Task: estimate the GGA-PBE result for rock-salt scandium monosulfide(001) surface [Fm-3m] (film thickness 7.7 Å).
Answer: electronic density of states near the Fermi level (within about 0.2 eV) 0.465 states/eV per atom

Task: estimate the HSE06 result for As3Ga6NP2 [Cm] (remark: doubtful: the step to a band edge, which was taken from another method's bands, may not hold here).
Answer: calculated E_LUMO − E_HOMO 0.155 eV

Task: estimate the WC result for a neutral Al-on-Nb antisite defect (AlNb) in AgAl10CuNb2Ta2 [I4/mmm] (32-site supercell, all Δμ = 0 relative to the elemental phases) (remark: doubtful: it includes the strain energy of another functional's geometry).
Answer: defect formation energy 1.0 eV

Q: What does GGA-PBEsol give for Al3In2N6Sc [P31m]?
A: The atomic volume is 13 Å³/atom.

Q: What does LDA give for the (100) surface of Co2ZrSi2 [I4/mmm] (5.6 Å film)?
A: The electronic density of states near the Fermi level (within about 0.2 eV) is 1.035 states/eV per atom.

Q: What does GGA-PBEsol give for a Sb-on-Sn substitution (SbSn) in Si5Sn [Cm] (1 in every 5 substituted)?
A: The calculated widest DOS gap near the Fermi level EF is 0.221 eV and the calculated E_LUMO − E_HOMO is 0.000 eV.

Q: What does GGA-PBEsol give for CdHgTe2(11-20) surface [P3m1] (film thickness 6.9 Å)?
A: The calculated band gap Eg is 1.5 eV.

Q: What does rev-vdW-DF2 give for CuScSe2(110) surface [I-42d] (film thickness 8.0 Å) (remark: doubtful: it includes the strain energy of another functional's geometry)?
A: The surface formation energy is 0.4 J m⁻².

Task: estimate the GGA-PBEsol result for Bi2Ir(010) surface [P2_1/c] (film thickness 6.8 Å).
Answer: surface formation energy 0.9 J m⁻²

Task: estimate the SevenNet-0 (machine-learned potential) result for a neutral Se vacancy (next to 3 Hf) in Hf3SnSe8 [P-3m1] (36-atom cell, from the pure elements) (remark: doubtful: it includes the strain energy of another functional's geometry).
Answer: defect formation energy 2.3 eV

Q: What does PET-OMat-S (machine-learned potential) give for AsLu2O8V [I-4m2]?
A: The compression modulus is 137 GPa.

Q: What does r2SCAN+rVV10 give for CuCrBr4 [P2/m]?
A: The total magnetic moment per atom is 0.5 μ_B/atom.

Q: What does MACE-MPA-0+D3(BJ) (machine-learned potential) give for a neutral vacancy on the Sn sublattice (VSn) in GeO8SiSn2 [Cmmm] (24-site supercell, all Δμ = 0 relative to the elemental phases)?
A: The defect formation energy is 9.8 eV.

Q: What does r²SCAN give for the (001) surface of Ag2Ni3Sn2 [C2/m] (10.2 Å film)?
A: The electronic density of states near the Fermi level (within about 0.2 eV) is 0.630 states/eV per atom.

Q: What does GGA-PBEsol give for AlAsGaSb(11-20) surface [P3m1] (film thickness 8.3 Å)?
A: The electron affinity χ is 4.1 eV.

Task: estimate the GGA-PBEsol result for a Sn-on-In substitution (SnIn) in AlGa2InO6 [R3] (1 in every 4 substituted).
Answer: a-axis lattice constant 5.107 Å, c-axis length 13.51 Å, mean dopant-site bond length (CN = 6) 2.162 Å and change in cell volume per atom 0.945 %

Q: What does PBE+D3 give for B substituting for Si (site 2 of 2) in 4H-SiC [P63mc] (1 in 16)?
A: The calculated widest DOS gap near the Fermi level EF is 2.055 eV and the calculated E_LUMO − E_HOMO is 0.000 eV.
Measurements on undoped SiC (4H polytype, P63mc) find a band gap of 3.26 eV.

Task: estimate the GGA-PBE result for Al6Ga2P7Sb [Cm].
Answer: average distance between Ga and its 4 nearest neighbours 2.424 Å and average distance between Al and its 4 nearest neighbours 2.424 Å

Task: estimate the r²SCAN result for a neutral Pd-on-Ge antisite defect (PdGe) (next to 3 Ir, 1 Ni and 5 Pd) in Ge2IrNiPd2 [P2_1/m] (24 atoms per supercell).
Answer: electronic density of states near the Fermi level (within about 0.4 eV) 0.513 states/eV per atom

Q: What does HSE06@PBE give for a sheet of AgNO2 [Imm2] (2 layers)?
A: The calculated min. direct gap is 3.288 eV.

Q: What does GGA-PBE give for a Sn-on-Cu substitution (SnCu) in CuLiO6Os2 [R32] (1 in every 4 substituted)?
A: The a-axis lattice constant is 5.244 Å, the c-axis length is 13.29 Å, the mean dopant-site bond length (CN = 3) is 2.077 Å and the change in cell volume per atom is 1.660 %.

Q: What does GGA-PBE give for Cl6CoCs2Ni [P-3m1]?
A: The D_calc is 3.506 g cm⁻³, the mean nearest-neighbour (NN) spacing is 2.681 Å, the a-axis lattice constant is 7.398 Å, the c-axis length is 5.957 Å, the average distance between Ni and its 6 nearest neighbours is 2.423 Å and the average distance between Co and its 6 nearest neighbours is 2.445 Å.

Task: estimate the r²SCAN result for a Mg-on-Ga substitution (MgGa) (site 1 of 6) in AsGa6N3P2 [P3m1] (dopant: Mg, 16.7%).
Answer: electronic density of states near the Fermi level (within about 0.4 eV) 0.142 states/eV per atom

Q: What does GGA-PBEsol give for a neutral Ge-on-Si antisite defect (GeSi) (site 2 of 3) in GeSi7 [R3] (32 atoms per supercell)?
A: The mean outward relaxation of the nearest neighbours around the defect is 0.045 Å and the largest host-atom relaxation distance is 0.060 Å.